{"compound": "CrRuP", "space_group": "Pnma", "method": "DFT-r2SCAN", "magnetic moment [μB/atom]": 0.00}
{"compound": "NaSb4F13", "space_group": "P1", "method": "r²SCAN+D3", "crystal density [g/cm3]": 4.45, "energy relative to competing phases [meV per atom]": 40}
{"compound": "Al2SiO2N2", "space_group": "P21/m, #11", "method": "DFT-HSE06", "calculated VBM–CBM gap [eV]": 5.01, "experiment": "Al2SiO2N2 (beta-sialon, P63/m): band gap 5.0 eV (ceramic)"}
{"compound": "(SCl3)(ICl4)", "space_group": "Cm", "method": "r²SCAN+D4", "V/N [Å³ per atom]": 30.4}
{"compound": "MnAgO2", "space_group": "C2/m, #12", "method": "DFT-PBE", "ΔEf [eV per atom]": -1.11}
{"compound": "Cs3As5O9", "space_group": "P31m, #157", "method": "DFT-r2SCAN", "K0 [GPa]": 17}
{"compound": "Sr2FeRhO6", "space_group": "P4/mmm", "system": "double counting: fixed, kelvin: 600", "method": "PBEsol+DMFT at 600 K with a fixed double counting", "relative DMFT spectral weight of the magnetic ions at the poorer gap edge (taken as 0 for no gap or a gap set by a wide band) [%]": 0.0}
{"compound": "CoCuKSe2", "space_group": "Cccm, #66", "method": "DFT-PBE", "ΔEf [eV per atom]": -0.49}
{"compound": "MnSr2P2", "space_group": "Cmc21, #36", "method": "DFT-r2SCAN", "V/N [Å³ per atom]": 25.9}
{"compound": "In2Au4Rb", "space_group": "I4/mcm, #140", "method": "DFT-PBE", "ΔEf [eV per atom]": -0.27}
{"compound": "NiKP3O9", "space_group": "R3, #146", "method": "DFT-r2SCAN", "crystal density [g/cm3]": 2.72, "E_coh per atom [eV per atom]": 5.20}
{"compound": "MnSrP2", "space_group": "Amm2, #38", "system": "transition: Néel", "method": "r²SCAN fit to orders", "Curie-Weiss temperature from energy mapping [K]": -2528, "width of the magnon spectrum from mapping the energies of magnetic orders onto a spin model [meV]": 225, "spin-wave velocity (total-energy mapping) [km s⁻¹]": 44.6}